Computed values

Compound; Space group; Case; observed; Theory; Remark; Result
Ruddlesden-Popper Ba2SnO4; I4/mmm; -1% uniaxial strain along [110]; -; DFT-r2SCAN; without LO-TO splitting; highest optical phonon frequency at Γ 623 cm⁻¹
Sc₂ZnAl₃; P6₃/mmc; -; -; DFT-r2SCAN; -; density of electronic states g(E) within roughly 0.4 eV on either side of the Fermi level 0.644 states/eV per atom
AuSi; Pnma; at the lattice parameters of AuAl; -; DFT-HSE06; -; minimum optical phonon frequency ω_min at the Γ point (imaginary modes negative) 26.06 cm⁻¹
Sr₂Pb₄Te₅S; C2/m; -; -; DFT-HSE06; -; calculated lowest direct bandgap 1.773 eV
Fr₂KBiH₂F₄; I4/mmm; -; -; DFT-PBEsol; -; atomic volume 22.1 Å^3/atom
In₂Al₃GaP₆; P1; -; -; SCAN+rVV10; -; enthalpy of formation -0.55 eV/atom
PbHg₄Se₅; Imm2; -; -; MACE-MPA-0 (machine-learned potential); -; enthalpy of formation -0.24 eV/atom
Cd2Zn2STe2Se; Pm; -; -; DFT-HSE06; -; atomic volume 28.0 Å^3/atom
aluminium tantalate; C2/c; -; -; DFT-PBEsol; -; calculated lowest direct bandgap 3.369 eV
Cs₂KRbAu₄Se₄; Imm2; -; -; DFT-HSE06; -; calculated bandgap energy 2.54 eV
In₂Ga₂S₃Te; Cm; -; -; rVV10; -; average electron effective mass 0.11 m_e
Mg3Zn3Y4Mn2; I4/mmm; -; -; DFT-r2SCAN; -; atomic volume 22.0 Å^3/atom
ZrIrPdAl; F-43m; -; -; DFT-r2SCAN; -; "cell parameter a 6.375 Å; ρ 10.69 g/cc; mean NN distance 2.760 Å"
silver gallium diselenide; P4̄m2; -; AgGaSe2 (I-42d): highest zone-centre phonon 252.1 cm⁻¹ (polarised infrared spectroscopy); DFT-PBEsol; without LO-TO splitting; highest optical phonon frequency at Γ 258 cm⁻¹
sodium aluminum iodide; I4̄; at the lattice parameters of CuAlI₄; -; N12; -; calculated bandgap energy 3.79 eV
Ga₃AlN₃Sb; Amm2; -; -; DFT-r2SCAN; -; enthalpy of formation -0.17 eV/atom
Mg7Ga; Fm-3m; -; -; DFT (LDA); without LO-TO splitting; highest optical phonon frequency at Γ 291 cm⁻¹
HgMg₄STe₄; R3m; -; -; DFT-r2SCAN; -; "ρ 4.394 g/cc; mean NN distance 2.696 Å; cell parameter a 4.479 Å; lattice parameter c 54.83 Å; mean first-shell distance at the Mg site 2.721 Å"
ScGaAlN₃; P3m1; +1.5% equibiaxial strain in (0001); -; DFT-PBEsol; -; atomic volume 9.9 Å^3/atom
EuCa₃Zn₂; P4mm; -; -; DFT-r2SCAN; -; magnetization M 1.23 μB per atom
BaRaTe₆; P4̄; -; -; HSEsol+SOC; -; calculated bandgap energy 1.09 eV
LuIn2GaN4; P3m1; -; -; PET-MAD-S 1.6 (machine-learned potential); -; atomic volume 14.8 Å^3/atom
ScCuS2; P-421m; -; ScCuS2 (P3m1): volume 18.40 Å³/atom (diffraction); optB88-vdW; -; atomic volume 17.8 Å^3/atom
Li₄OI₂; I4/mmm; -; -; DFT-HSE06; -; calculated lowest direct bandgap 5.518 eV